Calculated properties

Within r2SCAN+D3(BJ), intermetallic LaHgGa (P63/mmc, no. 194) is found to have an energy of formation of -0.64 eV/atom. Within DFT-PBEsol, intermetallic VCuAl (P4/nmm, no. 129) ((100)-plane biaxial strain: -0.5%) is found to have a volume of 13.0 Å³/atom. Ru3Ni (Pmm2) (+1.5% biaxial strain in the (001) plane) was studied in rev-vdW-DF2, where its volume equals 13.3 Å³/atom. platinum copper phosphide (Pt5CuP) (P4/mmm, no. 123) ((001)-plane biaxial strain: +0.75%) was studied in vdW-DF-C09, where its density of states within about 0.2 eV of the Fermi level equals 0.787 states/eV per atom, its energy relative to the unstrained cell equals 1.980 meV/atom and its mean in-plane stress, positive in tension equals 2.480 GPa. Within PET-MAD-S 1.6 (machine-learned potential), intermetallic TaV7 (I4/mmm, no. 139) is found to have a volume of 14.2 Å³/atom. intermetallic Hf3Cr5 (Cmmm, no. 65) was studied in DFT-PBEsol (remark: doubtful), where its density equals 10.98 g/cm³, its mean distance to the nearest neighbour equals 2.642 Å, its lattice constant a equals 6.267 Å, its lattice constant b equals 8.845 Å, its lattice constant c equals 4.339 Å and its mean distance from the Hf site to its 8 nearest neighbours equals 2.708 Å. ZrNb2Mn (P4/mmm) was studied in vdW-DF2, where its elastic Debye temperature equals 288.4 K. Within PET-MAD-S 1.6 (machine-learned potential), intermetallic W4Mo3 (I4/mmm, no. 139) (under uniaxial strain of +1% in the [110] direction) is found to have an energy relative to the unstrained cell of 1.295 meV/atom and a uniaxial stress, positive in tension of 2.672 GPa. tantalum boride (Ta2B) (I4/mcm, no. 140) ((001)-plane biaxial strain: +4.5%) was studied in DFT-r2SCAN, where its volume equals 14.5 Å³/atom. In the lab, unstrained Ta2B (I4/mcm) shows a volume of 13.56 Å³/atom (diffraction). Within DFT-HSE06, lithium aluminum oxide (LiAlO2) (Cm, no. 8) is found to have a density of 2.385 g/cm³, a mean distance to the nearest neighbour of 1.771 Å, a lattice constant a of 8.664 Å, a lattice constant b of 6.034 Å, a lattice constant c of 7.184 Å and a β of the conventional cell of 102.2 °. In the lab, LiAlO2 (γ, P41212) shows a density of 2.55 g/cm³. Within DFT-HSE06, intermetallic Mn2Al3Ga3 (C222, no. 21) ((001)-plane biaxial strain: -1.2%) is found to have a density of states within about 0.2 eV of the Fermi level of 0.362 states/eV per atom, a spin polarisation near the Fermi level of -20.23 % and a largest spin moment on one atom of 4.040 μB. scandium rhodium tin germanide (Sc2Rh4SnGe) (P4/nmm, no. 129) was studied in DFT-PBEsol, where its shear modulus (Hill average) equals 77.47 GPa, its Young's modulus (Hill average) equals 203.6 GPa, its elastic constant C11 equals 261.8 GPa, its elastic constant C12 equals 136.8 GPa, its elastic constant C13 equals 149.6 GPa and its elastic constant C33 equals 244.7 GPa. tin rhenium sulfide (SnReS4) (P3m1, no. 156) was studied in r2SCAN+rVV10, where its energy of formation equals -0.42 eV/atom. In7AlN8 (Amm2) was studied in DFT-PBEsol, where its shear modulus (Hill average) equals 57.54 GPa, its Young's modulus (Hill average) equals 152.1 GPa, its Poisson's ratio (Hill average) equals 0.321, its Vickers hardness (empirical estimate) equals 8.689 GPa, its longitudinal speed of sound in a polycrystal equals 5.744 km/s and its transverse speed of sound in a polycrystal equals 2.948 km/s. titanium cobalt silicide (TiCo6Si5) (Cmmm, no. 65) (under 6 GPa pressure) was studied in mBEEF, where its net moment equals 0.50 μB/atom. Within SG4, KAuF4 (P4/mmm) is found to have an energy of formation of -1.51 eV/atom. Within PET-OMat-S (machine-learned potential), PdCu2Zn2 (R-3m) is found to have a shear modulus (Hill average) of 31.04 GPa, a Young's modulus (Hill average) of 85.98 GPa, an elastic constant C11 of 203.5 GPa, an elastic constant C12 of 98.06 GPa, an elastic constant C13 of 86.03 GPa and an elastic constant C33 of 179.0 GPa. Ge4Ta2TiV4Zr (Pmm2, no. 25) was studied in DFT-PBEsol, where its energy of formation equals -0.56 eV/atom. rubidium sodium samarium chloride (Rb2NaSmCl6) (Fm-3m, no. 225) was studied in DFT-PBEsol, where its density equals 3.047 g/cm³, its mean distance to the nearest neighbour equals 2.877 Å, its lattice constant a equals 10.67 Å and its mean distance from the Rb site to its 12 nearest neighbours equals 3.772 Å. lanthanum aluminum hafnium oxide (LaAlHfO5) (C2/c, no. 15) was studied in DFT-r2SCAN, where its energy of formation equals -3.60 eV/atom. Within DFT-PBEsol, intermetallic Ti5Co2 (C2/c, no. 15) (under uniaxial strain of -1% in the [010] direction) is found to have a volume of 14.8 Å³/atom. C2H4N2Te2 (P21/c) was studied in HSE06+D3, where its calculated smallest direct gap equals 1.921 eV. Within DFT-r2SCAN, C11b NbSi2 (strained +4.5% in shear between [100] and [001]) is found to have a density of states within about 0.2 eV of the Fermi level of 0.291 states/eV per atom, a mean Fermi velocity of 7.237 10⁵ m/s, an energy relative to the unstrained cell of 17.06 meV/atom and a shear stress of 8.441 GPa. Within SOGGA, platinum nickel sulfide (PtNi3S6) (R-3, no. 148) (R-3 site ordering, fraction of unlike pairs = 12%) (remark: doubtful: it includes the strain energy of another functional's geometry) is found to have an energy relative to the R3 order of 9.183 meV/atom.